We ran DFT-PBEsol on Ru2PdNiSiGe3 [Cm] and found that its volume is 14.2 Å³/atom.
When Ti2Co4CuRh [P4/mmm] (pressurized to 10 GPa) is calculated with DFT-r2SCAN (remark: doubtful), the volume is 11.6 Å³/atom.
When La2CdPtO6 [R-3] (ε_[1-100] = -1.2%, uniaxial) is calculated with GW (G₀W₀@r²SCAN), the calculated smallest direct gap is 3.443 eV.
We ran SCAN+rVV10 on Ba9Te2SeC9 [P-62m] and found that its hole mass (harmonic mean over directions) is 1.657 m_e.
We ran EAM (force field) on Pd20AgAu3 [I4/mmm] (+1.6% uniaxial strain along [110]) and found that its volume is 15.1 Å³/atom.
When AmBr3 [P63/m] is calculated with DFT-r2SCAN (remark: doubtful), the calculated band gap is 0.00 eV.
We ran PET-OMat-S (machine-learned potential) on Ca2Co3NiSi4 [C222] (remark: without LO-TO splitting) and found that its highest zone-center phonon is 376 cm-1.
We ran DFT-PBEsol on Fe2Pd3Ni3 [Pm] (+1.5% biaxial strain in the (001) plane) and found that its density of states within about 0.2 eV of the Fermi level is 1.078 states/eV per atom, its spin polarisation near the Fermi level is -65.73 %, its largest spin moment on one atom is 2.787 μB, its energy relative to the unstrained cell is 6.162 meV/atom and its mean in-plane stress, positive in tension is 5.239 GPa.
We ran DFT-PBEsol on AgCrF5 [Immm] (spins antiparallel between neighbouring (110) planes) and found that its magnetic moment is 0.00 μB/atom.
When InGeP [P3m1] (biaxially strained by +0.75% in the (0001) plane) is calculated with DFT-PBEsol, the volume is 24.9 Å³/atom.
When HfZrTiS6 [Cm] is calculated with r²SCAN+D3(BJ), the formation energy is -1.76 eV/atom.
We ran DFT-PBEsol on Ga3Al4P6As [R3m] (+3.6% biaxial strain in the (0001) plane) and found that its volume is 21.8 Å³/atom.
When CaSnC2O6 [R-3] (+3% biaxial strain in the (0001) plane) is calculated with DFT (LDA), the hole mass (harmonic mean over directions) is 2.237 m_e, the energy relative to the unstrained cell is 7.353 meV/atom and the mean in-plane stress, positive in tension is 3.207 GPa.
When HfZrPtS6 [Cm] (at the lattice parameters of HfZrPtSe6) is calculated with DFT-HSE06, the calculated band gap is 2.00 eV.
We ran SevenNet-0 (machine-learned potential) on SrZn2F6 [C2/m] and found that its volume is 15.4 Å³/atom.
We ran DFT-PBEsol on Fe4Co6Pd5Pt [P-1] (remark: doubtful: the cells may differ in a second way, such as a distortion that only some of them made, so their differences needn't come from the stated change) and found that its mean distance to the nearest neighbour is 2.477 Å, its lattice constant a is 5.137 Å, its lattice constant b is 5.138 Å, its lattice constant c is 8.624 Å and its mean distance from the Pt site to its 12 nearest neighbours is 2.638 Å.
When Ge6NbTe8 [R-3] is calculated with rev-vdW-DF2, the volume is 30.3 Å³/atom.
We ran rMGGAC on gurimite (barium orthovanadate) (remark: doubtful: the differences between the cells may be largely numerical noise or rounding) and found that its median energy of the optical transitions is 8.032 eV.
We ran DFT-r2SCAN on AgPd4Sn [F-43m] and found that its density of states within about 0.2 eV of the Fermi level is 0.546 states/eV per atom, its shear modulus (Hill average) is 28.92 GPa, its Young's modulus (Hill average) is 80.92 GPa, its elastic constant C11 is 160.4 GPa, its elastic constant C12 is 120.4 GPa and its elastic constant C44 is 37.06 GPa.
We ran DFT-HSE06 on copper metavanadate [P-1] ((001) plane strained biaxially by -2.4%, remaining dimensions unchanged) and found that its largest spin moment on one atom is 0.764 μB, its energy relative to the unstrained cell is 6.754 meV/atom and its mean in-plane stress, positive in tension is -3.500 GPa. In experiments on unstrained CuV2O6 (triclinic, P-1), the ordered moment is 0.7 μB (for Cu, 0 K, powder neutron diffraction with NMR extrapolation).
When tapiolite iron(II) tantalate is calculated with DFT-r2SCAN, the density is 8.185 g/cm³, the mean distance to the nearest neighbour is 1.994 Å, the lattice constant a is 4.774 Å, the lattice constant c is 9.148 Å and the mean distance from the Fe site to its 6 nearest neighbours is 2.125 Å. Experimentally, FeTa2O6 (P42/mnm) has a density of 8.17 g/cm³ (tapiolite, single crystal, X-ray cell dimensions) and a = 4.745, c = 9.21 Å (tapiolite, single crystal, natural mineral).
We ran DFT-r2SCAN on HfNi4Zn2Ge [P4/mmm] and found that its density of states within about 0.2 eV of the Fermi level is 0.548 states/eV per atom.
When magnesium metagermanate [P21/m] (ε_[010] = -3%, uniaxial) is calculated with r²SCAN+D3(BJ), the hole mass (harmonic mean over directions) is 3.572 m_e, the energy relative to the unstrained cell is 11.08 meV/atom and the uniaxial stress, positive in tension is -9.884 GPa.
We ran PET-OMAD-S (machine-learned potential) on TaNbN [Cm] (biaxially strained by +1.5% in the (001) plane) and found that its energy relative to the unstrained cell is 6.257 meV/atom and its mean in-plane stress, positive in tension is 5.023 GPa.